DFT (LDA) run on hexagonal GaBNAs (P-6m2), +2% uniaxial deformation along [11-20] finished: lowest optical phonon frequency at Γ (imaginary shown as negative) = 30.86 1/cm
PET-OMat-S (machine-learned potential) run on Cs2AgSbBr6 (P4/mmm) finished: V/N = 38 Å^3/atom
PBE0@PBE run on triclinic ordered Si0.5Ge1.5N2O (P1), -1.6% uniaxial deformation along [010] finished: calculated E_gap = 5.4 eV
DFT-PBEsol run on cubic hafnium oxide finished: formation energy per atom = -3.6 eV per atom; vs experiment: HfO2 (phase not stated): formation enthalpy -271.5 kcal/mol (298 K)
Stillinger-Weber (force field) run on trigonal ordered HgS0.25Se0.5Te0.25 (P3m1) finished: polycrystalline shear modulus in the Voigt-Reuss-Hill approximation = 17.26 GPa, Hill-averaged Young's modulus = 46.52 GPa, C11 = 72.62 GPa, C12 = 40.02 GPa, C13 = 37.75 GPa, C33 = 82.34 GPa
GLLB-SC run on monoclinic ordered Hf0.5Ti0.5O2 (P21/m) (remark: doubtful) finished: m_e* = 3.33 m_e
PW91 run on fcc Fe (Fm-3m) (remark: not the ground state) finished: V/N = 11 Å^3/atom; vs experiment: volume 11.89 Å³/atom (diffraction)
rigid-ion Morse (force field) run on orthorhombic ordered Sn0.75Si0.25O2 (Pmmm), Pmmm configuration, 0% heteroatomic pairs finished: V/N = 11 Å^3/atom
WC run on monoclinic Sc5InN6 (C2/m), -0.5% isotropic strain within the (100) plane finished: strain-induced change in total energy = 0.819 meV atom⁻¹, avg. in-plane stress (+ = tension) = -2.300 GPa
DFT-PBEsol run on monoclinic CsBa (C2/m) finished: shortest bond length from Cs to its first coordination sphere = 4.398 angstrom, d_max from Cs to its first coordination shell = 5.158 angstrom
rSCAN run on monoclinic PdNiSi2 (P21) finished: mean density of states in a window of roughly ±0.2 eV centred on E_F = 0.295 states/eV per atom
DFT-r2SCAN run on orthorhombic Hf2TiO6 (Immm), using the Hf2ZrO6 cell parameters finished: nearest-neighbor distance averaged over all atoms = 2.163 angstrom, mean bond length between the Ti site and its 8 nearest neighbours = 2.159 angstrom
Stillinger-Weber (force field) run on WTe2 (tungsten ditelluride), 2D slab, under an in-plane biaxial strain of +0.8% (remark: without LO-TO splitting) finished: ω_max(Γ) = 264 1/cm
DFT-r2SCAN run on AlCu (Pm-3m) finished: volumetric mass density = 5.824 g/cm^3, nearest-neighbor distance averaged over all atoms = 2.559 angstrom, unit-cell parameter a = 2.955 angstrom, shortest distance between copper and a neighbouring atom = 2.559 angstrom; vs experiment: AlCu (body-centered orthorhombic): density 5.13 g/cm³
GFN1-xTB (tight binding) run on CuAu-I Ga0.5Al0.5As, -1.5% uniaxial deformation along [100] finished: V/N = 23 Å^3/atom
r²SCAN+rVV10 run on orthorhombic TaSbO5 (Cmmm) finished: calculated E_gap = 1.2 eV
DFT-PBE run on monoclinic YSc6InN8 (C2/m), +0.8% uniaxial deformation along [001] finished: d_max from N to its first coordination shell = 2.392 angstrom, average transverse strain = -0.205 %
DFT-r2SCAN run on Sr3AlAs3 (Cmce), -1.5% uniaxial strain along [100] finished: direction-averaged hole mass m_h (harmonic mean) = 0.531 m_e, strain-induced change in total energy = 1.599 meV atom⁻¹, σ (uniaxial, tension positive) = -1.154 GPa
DFT (LDA) run on rhombohedral MnBr2 (manganese(II) bromide) (R-3m) (remark: not the ground state) finished: magnetic moment = 1.7 μB/atom
SCAN run on tetragonal ordered Ba0.5Ca0.5ZrO3 (P4/mmm) (remark: doubtful) finished: direction-averaged hole mass m_h (harmonic mean) = 1.298 m_e
DFT-PBE run on Pb2FeTaO6 (P4/mmm), -2% biaxial strain in the (100) plane finished: c = 8.082 angstrom, volumetric mass density = 9.717 g/cm^3, nearest-neighbor distance averaged over all atoms = 2.108 angstrom, shortest bond length from O to its first coordination sphere = 1.954 angstrom, d_max from O to its first coordination shell = 2.059 angstrom, ε_⊥ (normal to the (100) plane) = 1.386 %
DFT-PBEsol run on PtNi3SiGe3 (Pm), +0.8% biaxial strain in the (001) plane finished: mean density of states in a window of roughly ±0.2 eV centred on E_F = 0.305 states/eV per atom, strain-induced change in total energy = 1.279 meV atom⁻¹, avg. in-plane stress (+ = tension) = 1.992 GPa
LAK run on Hf3W3Zn4 (Amm2) finished: mean density of states in a window of roughly ±0.2 eV centred on E_F = 0.788 states/eV per atom
rev-vdW-DF2 run on trigonal HfPdTe4 (P-3m1) finished: ρ × λ parallel to the c axis = 59.84 10⁻¹⁶ Ω m²
DFT (LDA) run on tetragonal PtCuAl4 (P4/mmm), under 2 GPa pressure finished: mean density of states in a window of roughly ±0.2 eV centred on E_F = 0.358 states/eV per atom
DFT (LDA) run on Sc2In3Al3N8 (Cmm2), +1.5% shear strain between [100] and [001] finished: calculated E_gap = 1.9 eV
rev-vdW-DF2 run on trigonal Ge2VSbTe5 (P3m1), -2.25% isotropic strain within the (0001) plane finished: V/N = 27 Å^3/atom
DFT (LDA) run on rock-salt CsH (Fm-3m) finished: average ε_∞ = 3.606, mean long-wavelength refractive index = 1.899, Δn (n_e − n_o) = 0.000; vs experiment: refractive index 1.28 (at 589 nm)
DFT-PBEsol run on HfSn2SiO8 (Cmmm) finished: m_e* = 0.29 m_e
DFT-PBE run on tetragonal TaP (tantalum phosphide) (I41md), [100]–[001] shear strain: +3.38% finished: strain-induced change in total energy = 6.040 meV atom⁻¹, tangential stress = 3.717 GPa
DFT-PBE run on wurtzite magnesium telluride (P63mc), -1% isotropic strain within the (11-20) plane finished: strain-induced change in total energy = 1.105 meV atom⁻¹, avg. in-plane stress (+ = tension) = -0.500 GPa
PET-OMAD-S (machine-learned potential) run on monoclinic ZrMo5N6 (C2/m), +3% isotropic strain within the (010) plane finished: V/N = 11 Å^3/atom